Computed values

A two-dimensional (2D) nanosheet of WHfSe$_4$ (No. 8) (1 layer) was studied in rev-vdW-DF2, where its density of states within about 0.2 eV of the Fermi level equals 0.560 states/eV per atom.
Within DFT (PBE), a neutral native Tl interstitial in PtTl$_2$ (No. 140) (24-atom cell, Tl-rich) (remark: doubtful) is found to have a formation energy of 2.17 eV.
the (1 1 1) L12 Fe$_3$Pd surface (No. 221) (8.6 Å film) was studied in WC (remark: doubtful: it includes the strain energy of another functional's geometry), where its surface energy equals 2.13 J/m2.
A sheet of In2SeS (P-3m1) (3 layers) was studied in PBEsol+D3(BJ) (remark: doubtful), where its electron affinity equals 4.98 eV.
Within DFT (LDA), the (1 0 0) ZrNiSi$_2$ surface (No. 31) (7.7 Å film) is found to have a work function of 4.08 eV.
Within DFT (PBEsol), the (1 0 0) MoGaAs surface (No. 107) (8.2 Å film) is found to have a surface energy of 2.06 J/m2.
alpha-gallium phosphate (No. 152) was studied in DFT (LDA), where its formation energy equals -2.46 eV/atom. In experiments on it, the formation enthalpy is -1413 kJ/mol, or -2.441 eV/atom (trigonal).
the (0001) GaAlO$_3$ surface (No. 148) (13.4 Å film) was studied in PBE+D3, where its ionization energy equals 6.62 eV.
Within DFT (PBEsol), a neutral C vacancy defect (next to 6 Ti) in Ti$_3$VSi$_2$C$_2$ (No. 156) (32-atom cell) is found to have a density of states within about 0.4 eV of the Fermi level of 0.534 states/eV per atom.
Within DFT (PBEsol), the (11$\bar{2}$0) MgSnCS surface (No. 160) (5.7 Å film) is found to have a mean distance to the nearest neighbour of 2.077 Å, a distance between the film's outermost nuclei of 4.180 Å and a shortest distance between two atoms of 1.357 Å.
Within HSE06+D3(BJ), ordered Sn$_{0.5}$Ge$_{0.5}$Sb$_2$Te$_4$ (No. 8) (remark: doubtful: the step to a band edge, which was taken from another method's bands, may not hold here) is found to have a computed band gap of 0.26 eV.
the (1 0 0) SrCu$_2$Sb$_2$ surface (No. 129) (4.6 Å film) was studied in vdW-DF, where its density of states within about 0.2 eV of the Fermi level equals 0.505 states/eV per atom.
The (111) surface of Pd (Fm-3m) (17.9 Å film) was studied in r2SCAN+SOC, where its work function equals 5.23 eV. As measured, it has a work function of 5.44 eV ((111) face).
Within revPBE, t-hafnium oxide is found to have a volume of 11.6 Å³/atom. When HfO2 (P21/c) is measured, the volume is 11.53 Å³/atom (diffraction).
Within PET-OMAD-S (machine-learned potential), CaCu5 (P6/mmm) is found to have a volume of 14.5 Å³/atom.
Si on the Sc site in ScAl$_2$N$_3$ (No. 186) (1 in 6) was studied in DFT (r2SCAN) (remark: doubtful: it includes the strain energy of another functional's geometry), where its substitution energy equals 1.88 eV.
Within DFT (PBEsol), Cl on the Te site in a sheet of TiSTe (1 in 12) is found to have a computed gap between filled and empty levels of 0.000 eV.
Sr on the K site in potassium tetrachloropalladate(II) (K$_2$PdCl$_4$) (No. 123) (1 in 8) was studied in DFT (LDA), where its computed widest gap near the Fermi level equals 1.698 eV and its computed gap between filled and empty levels equals 0.000 eV. When undoped K2PdCl4 (P4/mmm) is measured, the optical gap is 1.83 eV (single crystal, 8 K, optical absorption).
A neutral Ga vacancy defect (site 3 of 4) in ordered GaSe$_{0.75}$S$_{0.25}$ (No. 156) (32-atom cell) was studied in DFT (LDA) (remark: doubtful), where its net spin moment of the cell equals 0.009 μB and its largest spin moment on one atom equals 0.001 μB.
Within DFT (PBE), the (1 0 0) Nb$_3$Ga$_2$ surface (No. 127) (6.9 Å film) is found to have a surface energy of 2.45 J/m2.
the (1 1 0) Fe$_2$PtPd surface (No. 47) (6.5 Å film) was studied in MACE-MPA-0 (machine-learned potential), where its surface energy equals 1.63 J/m2.
Within DFT (PBE), NbSiC$_2$ (No. 160) is found to have a formation energy of 0.10 eV/atom.
Within mBJ, Au substituting for Zn in Cd3ZnSe4 (P-43m) (1 in 4) is found to have a computed widest gap near the Fermi level of 1.580 eV and a computed gap between filled and empty levels of 0.000 eV.
Ga on the Al site (site 2 of 5) in ordered W$_{0.5}$Mo$_{0.5}$Al$_5$ (No. 149) (1 in 30) was studied in SevenNet-l3i5 (machine-learned potential), where its substitution energy equals 0.36 eV.
Within DFT (PBEsol), EuSrAsI (R3m) is found to have a net magnetic moment of 1.75 μB/atom.
the (0 1 0) ordered Hf$_{0.5}$Ti$_{0.5}$Si surface (No. 11) (3.7 Å film) was studied in DFT (r2SCAN), where its density of states within about 0.2 eV of the Fermi level equals 0.587 states/eV per atom.
The (0001) surface of hexagonal Na3P (P63/mmc) (8.8 Å film) was studied in DFT (PBEsol), where its surface energy equals 0.35 J/m2.
A (0001) film of Ge3N4 (about 8 Å thick) was studied in DFT (r2SCAN), where its electron affinity equals 5.15 eV.
ordered PbTe$_{0.25}$S$_{0.75}$ (No. 221) was studied in DFT (PBE) (remark: doubtful: the gap is so narrow that the bands may be crossed or inverted), where its computed band gap equals 0.11 eV.
Hf on the Ti site in a sheet of titanium diselenide (TiSe$_2$) (14.3% Hf) was studied in DFT (PBE), where its height between the outermost atoms equals 3.153 Å, its mean distance from the doped site to its 6 nearest neighbours equals 2.657 Å and its change in area per atom equals 2.153 %.
Within PET-OMAD-S (machine-learned potential), the (0 0 1) face of lautite (CuAsS) (8.2 Å film) is found to have a surface energy of 1.04 J/m2.
Within DFT (PBEsol), a neutral Al vacancy defect (site 2 of 3) in ordered In$_{0.5}$Al$_{1.5}$O$_3$ (No. 146) (40-atom cell, from the pure elements) is found to have a formation energy of 11.97 eV.